DFT results

According to GGA-PBE, TiSnO3 [R-3] has a density of 4.02 g/cm³, an energy above competing phases of -9 meV/atom and a cohesive energy of 5.91 eV/atom.

According to r²SCAN+rVV10, Al(OH)3 [Cm] has a volume of 7.1 Å³/atom. Experimentally, Al(OH)3 (P21/c) has a volume of 7.39 Å³/atom (diffraction).

According to r²SCAN, Eu2YTaO6 [R-3] has a density of 7.93 g/cm³, an energy above competing phases of 16 meV/atom and a cohesive energy of 6.78 eV/atom.

At the GGA-PBEsol level, TmNi4In [F-43m] shows a volume of 13.7 Å³/atom. In experiments on it, the volume is 14.25 Å³/atom (diffraction).

At the r²SCAN level, CeAu6Sb [Fm-3m] shows a volume of 20.6 Å³/atom.

According to r²SCAN, LaSbSiO6 [P-31c] has a formation energy of -2.69 eV/atom.

According to GGA-PBE, LuTiO3Cl [C2/m] has a density of 5.71 g/cm³, an energy above competing phases of 0 meV/atom and a cohesive energy of 6.43 eV/atom.

According to GGA-PBE, V4Mo3Sn [Im-3m] has a magnetic moment of 0.00 μB/atom.